Computed values

At the DFT-PBEsol level, orthorhombic Ti<sub>3</sub>TaSi<sub>4</sub> (Pmmm) shows an energy of formation of -0.54 eV/atom.
At the GW (G0W0 from LDA) level, cristobalite-type BPO4 (I-4) shows a computed smallest direct gap of 10.53 eV.
According to DFT-PBE, corundum-type rhodium(III) oxide (biaxially strained by +1.6% in the (0001) plane) has a lowest optical phonon at the zone centre (negative if imaginary) of 186.0 cm⁻¹.
At the DFT-PBE level, orthorhombic TiZrHf<sub>2</sub>O<sub>8</sub> (Pmm2) (biaxially strained by +2% in the (001) plane, cell otherwise fixed) shows a mean electron mass of 1.47 m_e.
According to PET-MAD-S 1.6 (machine-learned potential), trigonal Cu<sub>7</sub>MgS<sub>6</sub>Se<sub>2</sub> (P3m1) has an energy of formation of -0.42 eV/atom.
In the lab, SrF2 (Fm-3m) shows a volume of 15.54 Å³/atom (diffraction). At the DFT (LDA) level, cubic strontium fluoride (Fm-3m) shows a volume of 15.1 Å³/atom.
According to MACE-MPA-0 (machine-learned potential), trigonal tin dioxide (P3<sub>2</sub>21) has a lowest optical phonon at the zone centre (negative if imaginary) of 75.49 cm⁻¹.
According to DFT-r2SCAN, cubic FeTiSr<sub>2</sub>O<sub>6</sub> (Fm-3m) has a density of 5.364 g/cm³, a mean distance to the nearest neighbour of 2.089 Å, a lattice constant a of 7.743 Å and a mean distance from the Ti site to its 6 nearest neighbours of 1.948 Å.
At the PBE0 level, cubic PtZrSi (F-43m) shows a computed band gap of 2.56 eV.
At the CHGNet 0.3.0 (machine-learned potential) level, TaNbO4 (Cmmm) shows a volume of 12.2 Å³/atom.
At the DFT-PBE level, monoclinic AuCr<sub>3</sub>Ge<sub>6</sub> (C2/m) shows a lattice constant a of 6.474 Å, a lattice constant b of 3.924 Å, a lattice constant c of 13.91 Å and a β of the conventional cell of 98.70 °.
According to DFT-r2SCAN, tetragonal HfTaSr<sub>2</sub>O<sub>6</sub> (P4/mmm) (external pressure of 5 GPa) has a density of states within about 0.2 eV of the Fermi level of 0.228 states/eV per atom.